* cotunnite-type CaH$_{2}$: optB88-vdW lattice parameter along the a axis 5.854 Å, cell length b 3.536 Å, length of lattice vector c 6.740 Å; vs lab value: a = 5.97, b = 3.602, c = 6.834 Å (150 K, diffraction, on the paper's own axes)
* antifluorite Na$_{2}$Te: AM05 ΔH$_{f}$ -0.9 eV per atom; vs lab value: formation enthalpy -334.7 kJ/mol (cubic, 298 K)
* alpha-MoO$_{3}$ in Pnma, orthorhombic, on the r2SCAN+rVV10 structure: G0W0@r2SCAN calculated energy band gap 3.6 eV; vs lab value: band gap 3.2 eV (orthorhombic alpha-MoO3)
* terbium iron garnet (Tb$_{3}$Fe$_{5}$O$_{12}$): PBEsol mean atomic volume 12 Å^3/atom; vs lab value: volume 12.02 Å³/atom (diffraction)
* chalcopyrite CdSiP$_{2}$: BEEF-vdW calculated lowest direct bandgap 1.58 eV; vs lab value: smallest direct gap 2.75 eV (chalcopyrite, 300 K, A, B, C transitions unresolved, electroreflectance)
* CaFeSi2O6 in C2/c: PBE0 mean atomic volume 11 Å^3/atom; vs lab value: volume 11.27 Å³/atom (diffraction)
* P-phase NaNbO3 in Pbcm, on the r2SCAN structure: HISS calculated lowest direct bandgap 4.60 eV; vs lab value: smallest direct gap 4.45 eV (295 K, spectroscopic ellipsometry)
* cubic Na$_{2}$MoO$_{4}$ in Fd$\bar{3}$m, cubic: BLYP lattice parameter along the a axis 9.289 Å; vs lab value: a = 9.108 Å (spinel, 298 K)